| Formula | Space group | lab value | Method | Remark | Bulk modulus B0 [GPa] |
|---|---|---|---|---|---|
| ordered Mg3Al0.5In0.5 | P4/mmm | - | PET-OMat-S (machine-learned potential) | - | 40 |
| CaRb2Cl2I2 | I4/mmm | - | MACE-MPA-0 (machine-learned potential) | - | 16 |
| ordered Na0.5Li0.5AgSrS2 | Cm | - | PBEsol | - | 54 |
| Al3Rh2IrRu3Ti3 | Imm2 | - | HSE06 | - | 242 |
| ZrPt2Ni | P4/mmm | - | optPBE-vdW | - | 199 |
| SnHfO4 | Pmn21 | - | r²SCAN | - | 206 |
| LaPd2Al3 | P6/mmm | - | PBEsol | - | 115 |
| TlYGeCl6 | P312 | - | SevenNet-l3i5 (machine-learned potential) | - | 16 |
| ordered PdAl0.5Ga0.5 | P4/mmm | - | HSE06 | - | 162 |
| Cu2PtNi | Pmmm | - | PBEsol | - | 208 |
| ordered GaP0.4As0.4Sb0.2 | I-4m2 | - | PBEsol | - | 70 |
| marcasite FeS2 | Pnnm | bulk modulus 146.5 GPa (powder, high-pressure X-ray diffraction) | r²SCAN | - | 156 |
| ZnBeTe2 | P3m1 | - | PET-OMAD-S+D3(BJ) (machine-learned potential) | - | 58 |
| Al2In2ScZr3 | I4mm | - | PET-MAD-S 1.6 (machine-learned potential) | - | 87 |
| ordered Ta0.5Nb0.5Ru2Rh | P4/mmm | - | PET-OMat-S (machine-learned potential) | - | 251 |
| Pt2Ta5V | P-4m2 | - | MACE-MPA-0 (machine-learned potential) | - | 280 |
| PdNiSn | P4/nmm | - | HISS | doubtful: the cell is unstable against strain in DFT | 152 |
| In3Sc2Sr | P4/mmm | - | PET-MAD-S 1.6 (machine-learned potential) | - | 51 |
| In2Hf2N | R-3m | - | MACE-MPA-0 (machine-learned potential) | - | 114 |
| ordered Cd0.8Zn0.2Se | I-4m2 | - | Stillinger-Weber (force field) | - | 56 |
| AlN (aluminium nitride) | P42/mnm | AlN (wurtzite, P63mc): bulk modulus 210 GPa (derived from measured elastic constants) | PET-OMAD-S (machine-learned potential) | - | 183 |
| HgCa3F8 | Pm-3m | - | LDA | - | 105 |
| ZnCr6Si | P4/mmm | - | PBEsol | doubtful | 142 |
| Rb2K2Sr3CaSb4 | Fmm2 | - | PET-OMat-S (machine-learned potential) | - | 15 |
| RaPdO3 | P63mc | - | PBEsol | - | 68 |
| GaAgHf4N2 | P-6m2 | - | PBEsol | - | 166 |
| PtMo2Nb | Ama2 | - | PET-MAD-S 1.6 (machine-learned potential) | - | 207 |
| ordered Ge0.1Si0.9 | I-4 | - | GFN1-xTB (tight binding) | - | 82 |
| Zr2ScMgC | P4/mmm | - | PBEsol | - | 113 |
| Al5Ta3 | Pmmm | - | PBEsol | - | 150 |
| Ag2AlGaS4 | I-4 | - | PET-OMAD-S (machine-learned potential) | - | 70 |
| CuBa2O2F2 | I4/mmm | - | HSE06 | - | 84 |